- PbCdSe2 in R3m: LDA cell parameter a 4.277 Å, lattice constant c 24.02 Å, ρ 6.252 g/cm3, mean NN distance 2.675 Å
- Ni₂SrGe₂ in #139: GGA-PBEsol cell parameter a 4.132 Å, lattice constant c 10.16 Å, ρ 6.705 g/cm3, mean NN distance 2.530 Å; vs measured: a = 4.16, c = 10.187 Å (ThCr2Si2-type body-centered tetragonal, X-ray powder diffraction)